Calculated properties

CaSnCl4 (C2/m) was studied in rev-vdW-DF2, where its electron effective mass m* equals 0.86 m₀.
Within evGW0@r2SCAN, Ga2TeSe (P3m1) is found to have a theoretical VBM–CBM gap of 1.57 eV. In experiments on GaTe0.5Se0.5 (alloy, monoclinic, C2/m), the band gap is 1.8 eV (nanostructure, photoluminescence).
Ti5Co6Cu (Immm) (-1.5% axial strain in the [001] direction) was studied in EAM (force field) (remark: doubtful: it relaxed to a cell whose proportions differ from the given one's by over 8%), where its volume equals 13.7 A^3/atom.
Ba6InAu (I4/mmm) was studied in r2SCAN-L (remark: doubtful: it includes the strain energy of another functional's geometry), where its ΔH_f equals -0.31 eV per atom.
Within DFT (PBEsol), Zr4RuRh (P4/mmm) is found to have a volume of 18.6 A^3/atom.
Within r2SCAN meta-GGA, Cs2NaNbOF5 (I4mm) (-1% axial strain in the [110] direction) is found to have a theoretical VBM–CBM gap of 0.00 eV.
Within HSE03, barium metasilicate (R-3m) (+1.5% (0001) biaxial strain) is found to have a theoretical VBM–CBM gap of 4.70 eV.
Within PBEsol+SOC, Ba2CeSnO6 (Fm-3m) is found to have a reciprocal of the direction-averaged inverse hole effective mass of 1.496 m₀.
Within DFT (PBEsol), ordered CaNiSi0.75Ge0.25 (R3) is found to have a volume of 18.9 A^3/atom.
Within SevenNet-l3i5 (machine-learned potential), BaRuO4 (I41/amd) is found to have a ΔH_f of -1.59 eV per atom.
MnGeSb2O8 (Cmmm) was studied in DFT (PBEsol) (remark: not the ground state), where its minimum optical phonon frequency ω_min at the Γ point (imaginary modes negative) equals 126.2 1/cm.
Within HSE06 hybrid DFT, ZnBH5 (C2/c) is found to have a theoretical direct band gap of 3.879 eV.
ordered SnS0.25Se0.75 (C2/m) (-0.8% axial strain in the [001] direction) was studied in optB86b-vdW, where its strain energy E_s equals 0.311 meV/atom and its tension-positive uniaxial stress equals -0.453 GPa.
Within DFT-LDA, Pb5S2I6 (C2/m) is found to have an electron effective mass m* of 0.42 m₀.
Within PBEsol+DMFT, LaCuO3 (R-3c) (+2% uniaxial strain along [11-20], other dimensions held) is found to have a largest long-lived d-shell local moment in the paramagnetic state of 0.112 μB, a max. d-shell μ_inst of 0.939 μB and a quasiparticle mass enhancement of 1.327.
Within DFT (PBEsol), SrMgTi2N4 (P4mm) is found to have a theoretical direct band gap of 0.710 eV.